Calculated properties

wurtzite GaP (P63mc) (+1.5% biaxial strain in the (11-20) plane) was studied in GW (G0W0 from PBE), where its calculated band-gap energy equals 1.97 eV. As measured, GaP (P63mc) has a band gap of 2.19 eV (nanostructure, film, 10 K, photoluminescence excitation).
Within r2SCAN+rVV10, VFeP2S6 (C2) (+1% biaxial strain in the (001) plane) is found to have a calculated band-gap energy of 0.97 eV.
O4 Si1 Sn1 (C2, No. 5) was studied in LAK, where its calculated band-gap energy equals 3.64 eV.
Pd2NiB3 (Cmcm) (+1% uniaxial strain along [010]) was studied in r²SCAN, where its calculated band-gap energy equals 0.00 eV.
As1 Ga2 N1 (R3m, No. 160) (ε_[1-100] = +0.75%, uniaxial) was studied in GGA-PBE, where its calculated band-gap energy equals 0.00 eV.
Within r²SCAN, Al1 As7 In6 (Cm, No. 8) (ε_[100] = +1.6%, uniaxial) is found to have a calculated band-gap energy of 0.30 eV.
Cd2 O3 Zn1 (Immm, No. 71) was studied in GGA-PBE, where its calculated band-gap energy equals 0.00 eV.
Within r2SCAN+rVV10, lutetium trifluoride (LuF3) (P-3c1, No. 165) (ε_[0001] = +3.6%, uniaxial) is found to have a calculated band-gap energy of 8.92 eV.
Within HSE06@PBE, a two-dimensional crystal of Bi2 Sb2 Se3 Te3 (strained +0.8% along both in-plane axes) is found to have a calculated band-gap energy of 0.78 eV.
In1 N4 Sc3 (I4/mmm, No. 139) (biaxially strained by +1% in the (001) plane) was studied in GGA-PBEsol, where its calculated band-gap energy equals 0.62 eV.
Br1 Cl1 Ni1 (R3m, No. 160) was studied in rev-vdW-DF2, where its calculated band-gap energy equals 0.55 eV.
Bi1 O3 Tl1 (Pbcm, No. 57) was studied in r²SCAN, where its calculated band-gap energy equals 0.48 eV.